First-principles data

MgIrAs2 (#160); MS2; theoretical band gap 0.00 eV
NaYAsBr (#160), P = 4 GPa; PBEsol0; theoretical band gap 3.03 eV
SnAl2HfO6 (#123); GGA-PBE; theoretical band gap 1.68 eV
MgSiN2 (R3m); GW (G0W0@PBEsol); theoretical band gap 2.95 eV [expt.: MgSiN2 (wurtzite-type superstructure, orthorhombic, Pna21): band gap = 5.6 eV (powder, X-ray absorption and emission spectroscopy)]
AlB5P6 (#8), [100] axis strained by +1.6%, remaining dimensions unchanged; HSE06@PBE; theoretical band gap 1.81 eV
6H-SiC; r2SCAN+D3(BJ); theoretical band gap 2.42 eV [expt.: band gap = 3.0 eV (6H, UV-Vis-NIR transmission)]
PbSi4C5 (#160), under biaxial strain of -3.6% in the (0001) plane, other dimensions fixed; GGA-PBE (remark: doubtful: the gap is so narrow that the bands may be crossed or inverted); theoretical band gap 0.09 eV
GeS, sheet; LDA; theoretical band gap 0.45 eV
In3GaAs3Sb (#6); r2SCAN+rVV10; theoretical band gap 0.00 eV
KFeZr2O6 (#38); GGA-PBE (remark: not the ground state); theoretical band gap 0.75 eV
TaSi2C3 (Imm2), +1% biaxial strain in the (001) plane; rev-vdW-DF2; theoretical band gap 0.00 eV
BaPbTi2O6 (P4/mmm); LAK; theoretical band gap 2.37 eV